| crystal | symmetry | system | functional | remark | result | experiment |
|---|---|---|---|---|---|---|
| α-lanthanum carbide | - | neutral interstitial C (C_i), C-rich case, periodic cell with 24 atoms | DFT (PBEsol) | - | defect formation energy 1.20 eV | - |
| triclinic Ti6CN5 | P-1 | - | DFT (PBEsol) | - | density of states within about 0.4 eV of the Fermi energy 0.377 states/eV per atom | - |
| orthorhombic ordered In0.5Ga0.5P0.5As0.5 | C222 | neutral In monovacancy (V_In), biaxial ε∥ = -2.4%, (110) plane in the ordered lattice's basis, cell size 32 atoms, μi at pure-element values | DFT-LDA | doubtful: it includes the strain energy of another functional's geometry | defect formation energy 3.60 eV | - |
| orthorhombic PdCo3 | Imm2 | (100)-oriented surface, thickness t = 3.9 Å | DFT-LDA | - | density of states within about 0.2 eV of the Fermi energy 1.283 states/eV per atom; DOS spin polarization near EF -73.60 %; highest spin moment of any atom 1.934 μB | - |
| CsTlClI | P4mm | (110) surface, 3.5 Å film | HSE06@PBE | - | E_vac − E_CBM 1.83 eV | - |
| GaS | R3m | sheet, 2 layers | DFT-LDA | - | E_vac − E_CBM 4.16 eV | - |
| Ga4AlSb5 | Imm2 | - | DFT-LDA | doubtful: the gap is so narrow that the bands may be crossed or inverted | calculated lowest direct bandgap 0.123 eV | Al0.2Ga0.8Sb (alloy, F-43m): band gap = 0.94 eV (300 K, cast ingot, p-type 8.6e17 to 2.8e18 cm-3, optical) |
| orthorhombic ordered Sn0.75Si0.25O2 | Cmmm | neutral O monovacancy (V_O) (next to 1 Si), 24 atoms per supercell | HSE06+D3(BJ) | - | calculated width of the largest electronic gap close to EF 2.989 eV; calculated E_gap (HOMO-LUMO) 2.989 eV | - |
| SnPtSSe3 | P3m1 | neutral Pt vacancy, 24-atom cell, from the pure elements | PBE+D3(BJ) | - | defect formation energy 3.22 eV | - |
| orthorhombic MoSi2 (moly disilicide) | Fmmm | Mn replacing Mo (Mn_Mo), +0.75% (110) epitaxial strain, dopant fraction 1/9 | DFT (PBE) | - | energy of substitution 1.04 eV | - |
| wurtzite indium monoarsenide | P63mc | (11-20)-oriented surface, thickness t = 6.4 Å | DFT-LDA | - | calculated lowest direct bandgap 1.265 eV | InAs (wurtzite, P63mc): band gap = 0.44 eV (nanostructure, 300 K, polarized photocurrent spectroscopy) |
| InTeI | P21/c | sheet, 2 layers | PBE+D3(BJ) | - | CBM effective mass 1.61 m₀ | - |
| Cr3Si | Pm-3n | neutral Cr-on-Si antisite, 32-atom cell | LAK | - | density of states within about 0.4 eV of the Fermi energy 0.701 states/eV per atom | - |
| TiNbO4 | Cmmm | - | DFT (PBEsol) | - | lattice parameter a 6.619 angstrom; lattice parameter b 6.750 angstrom; unit-cell parameter c 2.957 angstrom; density 5.148 g/cm^3; average distance from each atom to its closest neighbor 1.984 angstrom; smallest interatomic separation 1.972 angstrom | - |
| Bi2Sb2As2Se2Te7 | - | P substituting for Se (6-fold site) in a sheet, 1 in 4 | DFT (PBE) | - | energy of substitution 1.34 eV | - |
| 4H-metallic silver | P63/mmc | (0001)-oriented surface, thickness t = 4.7 Å | RPBE | - | E_vac − EF 4.22 eV | Ag (phase not stated): work function = 4.26 eV (polycrystal, not well substantiated, photoelectric) |
| AlInCdS4 | - | neutral S monovacancy (V_S) (next to 3 Cd and 1 In) in a sheet, 28 atoms per supercell | DFT (PBE) | doubtful | E_vac − E_CBM 4.03 eV | - |
| CsRbCd2F6 | Fm-3m | - | DFT (PBE) | - | Debye temperature derived from elastic moduli 273.3 K | - |
| tetragonal PbMgO2 | P4/nmm | neutral Pb antisite on the Mg site (Pb_Mg), supercell size: 32 atoms, reference: pure elements | r2SCAN meta-GGA | doubtful: it includes the strain energy of another functional's geometry | defect formation energy 4.42 eV | - |
| tetragonal ordered BaZr0.5Ti0.5O3 | P4/mmm | - | MACE-MPA-0+D3(BJ) (machine-learned potential) | - | cell volume per atom 14.0 Å3/atom | - |
| CaCl2-type calcium dibromide | - | I replacing Br (I_Br), substituted fraction x = 1/16 | DFT (PBEsol) | - | calculated width of the largest electronic gap close to EF 4.108 eV; calculated E_gap (HOMO-LUMO) 4.108 eV | - |
| Al2TeSe | - | neutral Te vacancy in a sheet, 36-atom cell | PBE+D3(BJ) | doubtful | ionization energy 5.39 eV | - |
| hexagonal Mo2N (dimolybdenum nitride) | P63/mmc | (10-10)-oriented surface, thickness t = 9.9 Å | DFT (PBE) | - | γ_surf 2.60 J/m² | - |
| β-plumbous fluoride | - | (111)-oriented surface, thickness t = 13.8 Å | DFT (PBE) | - | average distance from each atom to its closest neighbor 2.507 angstrom; distance between the top and bottom atomic planes of the slab 11.74 angstrom; smallest interatomic separation 2.474 angstrom | - |
| tetragonal TlCu2Te2 | I4/mmm | (100)-oriented surface, thickness t = 3.9 Å | DFT (PBE) | doubtful: it includes the strain energy of another functional's geometry | γ_surf 0.21 J/m² | - |
| D019 Ti3Sn | P63/mmc | (0001) surface, 4.8 Å film | DFT (PBE) | - | density of states within about 0.2 eV of the Fermi energy 2.054 states/eV per atom | - |
| α-trisilicon tetranitride | - | neutral N monovacancy (V_N) (site 1 of 4), 28 atoms per supercell | HSE06@PBE | - | calculated width of the largest electronic gap close to EF 1.912 eV; calculated E_gap (HOMO-LUMO) 1.208 eV; M_tot per cell 1 μB; highest spin moment of any atom 0.208 μB | undoped Si3N4 (P31c): optical gap = 5.6 eV (powder, diffuse reflectance edge) |
| tetragonal CdCu2SiSe4 | I-4 | neutral interstitial Se (Se_i), supercell size: 32 atoms, reference: pure elements | DFT (PBE) | - | defect formation energy 1.92 eV | - |
| WS2 | - | sheet | WC | - | ionization energy 5.72 eV | - |
| monoclinic WTeMo2O12 | Cm | - | LAK | doubtful: it includes the strain energy of another functional's geometry | formation energy from the elements -1.91 eV atom⁻¹ | - |
| rhombohedral AlZn | R-3m | neutral Al monovacancy (V_Al), Zn-rich case, periodic cell with 50 atoms | DFT-LDA | - | defect formation energy 0.77 eV | - |
| cubic GaCr3 | Pm-3n | Ge replacing Ga (Ge_Ga), substituted fraction x = 1/8 | DFT (PBEsol) | - | density of states within about 0.4 eV of the Fermi energy 0.667 states/eV per atom | - |